{"compound": "Au5SnAs2 (gold tin arsenide)", "space_group": "Immm, no. 71", "method": "HSE06", "calculated band gap Eg [eV]": 0.00}
{"compound": "InGa2Al2P5 (indium gallium aluminum phosphide)", "space_group": "I-4m2, no. 119", "system": "(001) biaxial strain, ε = -4.5%", "method": "HSE06", "calculated band gap Eg [eV]": 1.73}
{"compound": "ScGaAl2N4 (scandium gallium aluminum nitride)", "space_group": "Cmmm, no. 65", "system": "pressurized to 6 GPa", "method": "HSE06", "calculated band gap Eg [eV]": 3.48}
{"compound": "InAl3P4 (indium aluminum phosphide)", "space_group": "Amm2, no. 38", "system": "(100) biaxial strain, ε = -1%", "method": "evGW0@PBEsol", "calculated band gap Eg [eV]": 2.11}
{"compound": "ZrCo2Sb2 (zirconium cobalt antimonide)", "space_group": "P-3m1, no. 164", "system": "pressurized to 6 GPa", "method": "AM05", "calculated band gap Eg [eV]": 0.00}
{"compound": "intermetallic Ta2Zn", "space_group": "Fmmm, no. 69", "method": "WC", "calculated band gap Eg [eV]": 0.00}
{"compound": "C6H10Cl4N4Ni", "space_group": "P-1", "system": "on the lattice of C6H10Cl4N4Pt", "method": "HSE06+D3(BJ)", "calculated band gap Eg [eV]": 3.74}
{"compound": "intermetallic RuCu4Al5", "space_group": "C2/m, no. 12", "method": "HISS", "calculated band gap Eg [eV]": 0.00}
{"compound": "C18H10Cl2O2S2", "space_group": "P-1", "system": "-1.2% uniaxial strain along [100]", "method": "rVV10", "calculated band gap Eg [eV]": 1.22, "expt.": "unstrained C18H10Cl2O2S2 (P-1): optical gap = 2.08 eV (295 K, optical spectroscopy)"}
{"compound": "LiO2I", "space_group": "P42/ncm, no. 138", "method": "LDA", "calculated band gap Eg [eV]": 0.69}
{"compound": "intermetallic AlNi5", "space_group": "Cmmm, no. 65", "method": "HSE06", "calculated band gap Eg [eV]": 0.00}
{"compound": "Cu6Ge (copper germanide)", "space_group": "R-3m, no. 166", "method": "LDA", "calculated band gap Eg [eV]": 0.00}
{"compound": "KRhF6 (potassium rhodium fluoride)", "space_group": "R-3, no. 148", "system": "(10-10) biaxial strain, ε = +1%", "method": "PBEsol", "calculated band gap Eg [eV]": 0.00}
{"compound": "TiMoTaC3", "space_group": "C2/m", "method": "WC", "calculated band gap Eg [eV]": 0.00}
{"compound": "tetradecafluoropentacene (C22F14)", "space_group": "P21/c, no. 14", "system": "-3% (010) biaxial strain, out-of-plane dimension fixed", "method": "HSE12", "calculated band gap Eg [eV]": 1.24, "expt.": "C22F14 (P21/c): optical gap = 1.78 eV (film, spectroscopic ellipsometry)"}
{"compound": "Co4AsP3S4", "space_group": "Cm, no. 8", "method": "GW (G0W0@HSE06)", "remark": "doubtful", "calculated band gap Eg [eV]": 1.44}
{"compound": "Mg3TeSe2", "space_group": "Immm, no. 71", "system": "(010) biaxial strain, ε = +1%", "method": "r2SCAN", "calculated band gap Eg [eV]": 1.36}
{"compound": "Al3Ga2BAs6", "space_group": "Cm, no. 8", "system": "+2.4% (010) biaxial strain, out-of-plane dimension fixed", "method": "LAK", "calculated band gap Eg [eV]": 0.97}
{"compound": "Zr4HfSiN2", "space_group": "P-6m2", "system": "on the lattice of Ti4HfSiN2", "method": "HSE12s", "calculated band gap Eg [eV]": 0.00}
{"compound": "MoSiO2", "space_group": "P3m1", "system": "at 2 GPa", "method": "HSE06", "calculated band gap Eg [eV]": 0.00}
{"compound": "ZnAu2SiSe4", "space_group": "Pmn21, no. 31", "system": "uniaxial strain ε = -3% along [001]", "method": "PBEsol+D3(BJ)", "calculated band gap Eg [eV]": 0.82}
{"compound": "Hf4MoWPb2", "space_group": "P4/mmm", "system": "+2% biaxial strain in the (100) plane", "method": "PBEsol", "calculated band gap Eg [eV]": 0.00}
{"compound": "Rb3VSeTe3", "space_group": "R3m", "system": "on the lattice of Rb3NbSeTe3", "method": "rSCAN", "calculated band gap Eg [eV]": 0.96}
{"compound": "cadmium aluminum oxide (CdAl2O4)", "space_group": "P21/m, no. 11", "method": "DD-r2SCANH", "calculated band gap Eg [eV]": 5.45}
{"compound": "InGaMgO4 (indium gallium magnesium oxide)", "space_group": "R3m, no. 160", "system": "(0001) biaxial strain, ε = -1.6%", "method": "PBEsol0", "calculated band gap Eg [eV]": 4.45}
{"compound": "cobalt digermanide (CoGe2)", "space_group": "Cmce, no. 64", "method": "HSE06", "calculated band gap Eg [eV]": 0.00, "expt.": "CoGe2 (phase not stated): band gap = 0 eV (metallic, no gap)"}
{"compound": "NiVO4 (nickel vanadium oxide)", "space_group": "Imma, no. 74", "system": "+2.4% (001) biaxial strain, out-of-plane dimension fixed", "method": "r2SCAN", "remark": "doubtful: the gap is so narrow that the bands may be crossed or inverted", "calculated band gap Eg [eV]": 0.12}
{"compound": "InSc3N4 (indium scandium nitride)", "space_group": "R3m, no. 160", "method": "HSE06", "calculated band gap Eg [eV]": 2.80}
{"compound": "KLaAs", "space_group": "Imm2", "system": "at 6 GPa", "method": "PBEsol", "calculated band gap Eg [eV]": 0.00}
{"compound": "chalcopyrite MgSiAs2", "space_group": "I-42d", "system": "-4.5% biaxial strain in the (100) plane, other dimensions held", "method": "r2SCAN0", "calculated band gap Eg [eV]": 2.35, "expt.": "unstrained MgSiAs2 (I-42d): band gap = 1.83 eV"}
{"compound": "intermetallic Ba2SnAl", "space_group": "R3m, no. 160", "method": "WC", "calculated band gap Eg [eV]": 0.00}
{"compound": "ZnSc2O", "space_group": "R-3m", "method": "LDA", "calculated band gap Eg [eV]": 0.00}